At the PBEsol level, Al8 Fe4 Tb1 [I4/mmm, No. 139] shows a lattice constant a of 8.613 Å and a unit-cell parameter c of 4.960 Å.
According to r2SCAN, Al substituting for Si in AuAg2SiSe4 [I-42m] (1 in 4) has a lattice constant a of 5.841 Å, a unit-cell parameter c of 11.70 Å, a ⟨d_NN⟩ (dopant site, 4-fold coordination) of 2.376 Å and a change in cell volume per atom of 0.445 %.
At the r2SCAN level, Zr replacing Ti in Co7 Ge6 Ti4 [Im-3m, No. 229] (sublattice concentration 1/8) shows a lattice constant a of 7.622 Å, a ⟨d_NN⟩ (dopant site, 12-fold coordination) of 2.762 Å and a change in cell volume per atom of 1.224 %.
According to r2SCAN, Zr replacing Ti in Pd2 Ti1 [I4/mmm, No. 139] (sublattice concentration 1/9) has a lattice constant a of 3.276 Å, a unit-cell parameter c of 8.667 Å, a ⟨d_NN⟩ (dopant site, 14-fold coordination) of 2.927 Å and a change in cell volume per atom of 1.448 %.
At the r2SCAN level, Se replacing As in Ag1 As1 In2 S2 [I-4m2, No. 119] (sublattice concentration 1/5) shows a lattice constant a of 4.195 Å, a unit-cell parameter c of 17.86 Å, a ⟨d_NN⟩ (dopant site, 4-fold coordination) of 2.727 Å and a change in cell volume per atom of 1.204 %.
At the r2SCAN level, Zn replacing In in Ga1 In3 Mg2 O8 [R-3m, No. 166] (sublattice concentration 1/12) shows a lattice constant a of 6.232 Å, a unit-cell parameter c of 15.09 Å, a ⟨d_NN⟩ (dopant site, 6-fold coordination) of 2.090 Å and a change in cell volume per atom of -0.999 %.
At the r2SCAN level, N substituting for C (site 4 of 5) in Nb4W2C5 [C2] (1 in 15) shows a lattice constant a of 5.409 Å, a b-axis length of 9.478 Å, a unit-cell parameter c of 5.380 Å, a ⟨d_NN⟩ (dopant site, 6-fold coordination) of 2.213 Å and a change in cell volume per atom of -0.242 %.
At the r2SCAN level, In substituting for Ga in GaAl2As2Sb [Imm2] (1 in 9) shows a lattice constant a of 4.135 Å, a b-axis length of 12.42 Å, a unit-cell parameter c of 5.844 Å, a ⟨d_NN⟩ (dopant site, 4-fold coordination) of 2.673 Å and a change in cell volume per atom of 0.791 %.
According to r²SCAN+D3(BJ), Bi replacing Ge (next to 6 Se) in Ge1 S1 Se3 Sn1 [P3m1, No. 156] (sublattice concentration 1/6) has a lattice constant a of 3.705 Å, a ⟨d_NN⟩ (dopant site, 6-fold coordination) of 2.822 Å and a change in cell volume per atom of 2.424 %.
At the r2SCAN level, Mo replacing vanadium in Ca1 Na1 O4 V1 [Cmcm, No. 63] (sublattice concentration 1/4) shows a lattice constant a of 5.937 Å, a b-axis length of 9.264 Å, a unit-cell parameter c of 7.164 Å, a ⟨d_NN⟩ (dopant site, 4-fold coordination) of 1.829 Å and a change in cell volume per atom of 1.704 %.
According to r2SCAN, Zr replacing Hf in Hf3 N1 [P6_322, No. 182] (sublattice concentration 1/18) has a lattice constant a of 5.567 Å, a unit-cell parameter c of 5.191 Å, a ⟨d_NN⟩ (dopant site, 2-fold coordination) of 2.260 Å and a change in cell volume per atom of 0.300 %.
At the r2SCAN level, Bi replacing Sb (4-fold site) in Ge1 Ni4 Sb3 Y2 [P-4m2, No. 115] (sublattice concentration 1/12) shows a lattice constant a of 4.276 Å, a unit-cell parameter c of 10.05 Å, a ⟨d_NN⟩ (dopant site, 4-fold coordination) of 2.531 Å and a change in cell volume per atom of 0.697 %.
According to r2SCAN, Co8Ge [I4/mmm] has a lattice constant a of 7.516 Å and a unit-cell parameter c of 3.550 Å.
At the r2SCAN level, substitutional Rh in rhombohedral Bi [R-3m, No. 166] (sublattice concentration 1/32) shows a lattice constant a of 4.480 Å, a unit-cell parameter c of 12.21 Å, a ⟨d_NN⟩ (dopant site, 6-fold coordination) of 2.885 Å and a change in cell volume per atom of -3.844 %.
Measurements on As1 Gd1 O1 Zn1 (P4/nmm) find a = 3.976, c = 8.892 Å (single crystal, single-crystal X-ray diffraction). At the PBEsol level, As1 Gd1 O1 Zn1 [P4/nmm, No. 129] shows a lattice constant a of 3.934 Å and a unit-cell parameter c of 8.782 Å.
At the r2SCAN level, Bi replacing Sb (site 2 of 2) in Al3 Ga2 P3 Sb2 [Cm, No. 8] (sublattice concentration 1/6) shows a lattice constant a of 13.49 Å, a b-axis length of 4.062 Å, a unit-cell parameter c of 9.955 Å, a ⟨d_NN⟩ (dopant site, 4-fold coordination) of 2.673 Å and a change in cell volume per atom of 0.512 %.
At the PBEsol level, Bi2 Sr6 Zn1 [P-62m, No. 189] shows a lattice constant a of 8.820 Å, a unit-cell parameter c of 4.970 Å, a calculated density of 5.004 g/cm^3, a nearest-neighbor distance averaged over all atoms of 3.431 Å and a closest atom–atom distance of 3.319 Å.
According to r2SCAN, Hf replacing Sc (3-fold site) in C2 Sb1 Sc3 [P6_3/mmc, No. 194] (sublattice concentration 1/18) has a lattice constant a of 3.373 Å, a unit-cell parameter c of 20.28 Å, a ⟨d_NN⟩ (dopant site, 3-fold coordination) of 2.154 Å and a change in cell volume per atom of 0.239 %.
According to r2SCAN, Al3 B2 P5 [R3m, No. 160] has a lattice constant a of 3.602 Å and a unit-cell parameter c of 45.23 Å.
According to r2SCAN, As replacing S (next to 2 Cd and 2 Zn) in Cd1 S2 Se2 Zn3 [Amm2, No. 38] (x_As = 25%) has a lattice constant a of 4.001 Å, a b-axis length of 8.086 Å, a unit-cell parameter c of 11.32 Å, a ⟨d_NN⟩ (dopant site, 4-fold coordination) of 2.468 Å and a change in cell volume per atom of 1.520 %.
According to r2SCAN, SrCo2N2 [I4/mcm] has a lattice constant a of 6.000 Å and a unit-cell parameter c of 8.311 Å.
In experiments on Si3N4 (Fd-3m), a = 7.735 Å (cubic spinel (c-Si3N4), 300 K, synchrotron x-ray powder diffraction). According to HSE06, γ-Si3N4 [Fd-3m, No. 227] has a lattice constant a of 7.711 Å.
According to r2SCAN, Ir1 Mg1 Zn1 [C2/m, No. 12] has a lattice constant a of 8.855 Å, a b-axis length of 4.907 Å and a unit-cell parameter c of 5.528 Å.
According to r2SCAN, Pd replacing Co in L21 TaCo2Al (sublattice concentration 1/16) has a lattice constant a of 5.954 Å, a ⟨d_NN⟩ (dopant site, 8-fold coordination) of 2.640 Å and a change in cell volume per atom of 1.666 %.
Measurements on LuFe4Cu3O12 (Im-3) find a = 7.303 Å (300 K, diffraction). At the r2SCAN level, A-site-ordered perovskite LuFe4Cu3O12 (remark: doubtful) shows a lattice constant a of 7.265 Å.
At the r2SCAN level, Ti replacing Nb in Hf2 Nb1 Sb1 [P4/mmm, No. 123] (sublattice concentration 1/8) shows a lattice constant a of 3.636 Å, a unit-cell parameter c of 6.240 Å, a ⟨d_NN⟩ (dopant site, 10-fold coordination) of 3.028 Å and a change in cell volume per atom of -0.080 %.
Experimentally, Ni1 Sn1 (P63/mmc) has a = 4.09, c = 5.19 Å (NiAs type). According to r2SCAN, Ni1 Sn1 [P6_3/mmc, No. 194] has a lattice constant a of 3.946 Å, a unit-cell parameter c of 5.043 Å, a calculated density of 8.666 g/cm^3, a nearest-neighbor distance averaged over all atoms of 2.562 Å and a closest atom–atom distance of 2.521 Å.
According to r2SCAN, Ag replacing Zn (site 4 of 4) in Cd1 Mg1 Te6 Zn4 [P3m1, No. 156] (sublattice concentration 1/12) has a lattice constant a of 4.416 Å, a unit-cell parameter c of 21.74 Å, a ⟨d_NN⟩ (dopant site, 4-fold coordination) of 2.767 Å and a change in cell volume per atom of 0.366 %.
According to r²SCAN+D3(BJ), Se replacing S in Al1 Cl1 S1 [C2/m, No. 12] (sublattice concentration 1/12) has a lattice constant a of 13.67 Å, a b-axis length of 3.654 Å, a unit-cell parameter c of 6.464 Å, a ⟨d_NN⟩ (dopant site, 3-fold coordination) of 2.414 Å and a change in cell volume per atom of 0.981 %.
According to r²SCAN+D3(BJ), P replacing Te (next to 4 Te and 2 Zr) in Te5 Zr1 [Cmcm, No. 63] (sublattice concentration 1/30) has a lattice constant a of 3.991 Å, a b-axis length of 14.84 Å, a unit-cell parameter c of 13.55 Å, a ⟨d_NN⟩ (dopant site, 6-fold coordination) of 2.935 Å and a change in cell volume per atom of -0.975 %.
According to r2SCAN, Rb3 S2 Se2 Ta1 [Fmm2, No. 42] has a lattice constant a of 10.41 Å, a b-axis length of 12.66 Å and a unit-cell parameter c of 8.454 Å.
Experimentally, CuSbF6 (R-3) has a = 5.304, c = 14.53 Å (single crystal, single-crystal XRD). According to r2SCAN, CuSbF6 [R-3] has a lattice constant a of 5.292 Å and a unit-cell parameter c of 14.20 Å.